Calculated properties

According to DFT (LDA), K4AuCl3 in Pm-3m has a conduction-band effective mass of 0.60 m0. At the DFT-PBEsol level, Y2ZrScP2 in Immm shows a minimum optical phonon frequency ω_min at the Γ point (imaginary modes negative) of 122.2 1/cm. Experiment gives LiAlO2 (P41212) a volume of 10.43 Å³/atom (345 K, diffraction). At the DFT-r2SCAN level, lithium metaaluminate in R3̄m, rhombohedral shows a volume per atom of 9.7 A^3/atom. At the DFT-r2SCAN level, Ga₄AlBAs₆ in P3m1, trigonal (using the Ga₄AlBP₆ cell parameters) shows a mean nearest-neighbour (NN) spacing of 2.269 Å and an average distance from the As site to its first coordination shell of 2.305 Å. According to SevenNet-0 (machine-learned potential), Lu₄NO₃ in Pm3̄m, cubic has a minimum optical phonon frequency ω_min at the Γ point (imaginary modes negative) of 82.66 1/cm. According to MACE-MPA-0+D3(BJ) (machine-learned potential), HfSeH₂ in R3̄m, rhombohedral (-1% biaxial strain parallel to (0001)) has a strain energy per atom of 2.233 meV per atom and a mean biaxial stress (tension positive) of -2.933 GPa. In the lab, unstrained MnNiO3 (ilmenite, R-3) shows a saturation moment per atom of 0.14 μB (approximate, per formula unit). At the vdW-DF-cx level, ilmenite-type MnNiO₃ in R3̄, rhombohedral (-3% biaxial strain parallel to (0001)) shows a net magnetic moment μ of 0.20 μB/atom. At the DFT-PBEsol level, HfAuIn in F4̄3m, cubic shows a volume per atom of 21.8 A^3/atom. At the r2SCAN+rVV10 level, GeSb₄Se₇ in P3̄m1, trigonal (+3% [11̄00]/[0001] shear strain) shows a theoretical direct band gap of 0.210 eV. According to PET-OMAD-S (machine-learned potential), Ca2SbI in R-3m has a C44 of 14.24 GPa, a ν_VRH of 0.255, an aggregate compressional wave velocity V_P of 3.406 km s⁻¹, a polycrystalline shear wave velocity of 1.954 km s⁻¹ and a θ_D^el of 200.8 K. According to DFT-r2SCAN, Hg₄Zn₃Se₂Te₅ in R3m, rhombohedral (+0.8% biaxial strain parallel to (112̄0)) (remark: without LO-TO splitting) has a highest-frequency Γ mode without LO–TO splitting of 210 1/cm. At the revTPSS level, V₅WN₆ in P6̄2m, hexagonal shows an electronic DOS in a window of about ±0.4 eV centered on the Fermi energy of 0.243 states/eV per atom. According to DFT-r2SCAN, ZrHf3Al2C2 in P3m1 has a density ρ of 8.732 g/cc, a mean nearest-neighbour (NN) spacing of 2.451 Å, an a-axis lattice constant of 3.278 Å, a unit-cell parameter c of 14.40 Å and an average Hf-site bond length (3 nearest neighbors) of 2.262 Å. Experiment gives SnSe2 (P-3m1) a volume of 25.73 Å³/atom (diffraction). According to PET-OMat-S+D3(BJ) (machine-learned potential), tin(IV) selenide in P4̄m2, tetragonal has a volume per atom of 29.4 A^3/atom. According to AM05, TaWS₃Te in P3m1, trigonal has an electronic DOS in a window of about ±0.2 eV centered on the Fermi energy of 0.437 states/eV per atom. At the DFT-r2SCAN level, TaNb₂Al in P4/mmm, tetragonal shows an electronic DOS in a window of about ±0.2 eV centered on the Fermi energy of 0.578 states/eV per atom, a free-carrier plasma energy averaged over all directions of 3.915 eV, an unscreened plasma energy in the basal plane of 3.729 eV, an ω_p ∥ c of 4.262 eV, a ⟨ρλ⟩ (orientational average) of 14.57 10⁻¹⁶ Ω m² and a basal-plane resistivity scaling figure of merit (ρ_0λ) of 16.80 10⁻¹⁶ Ω m².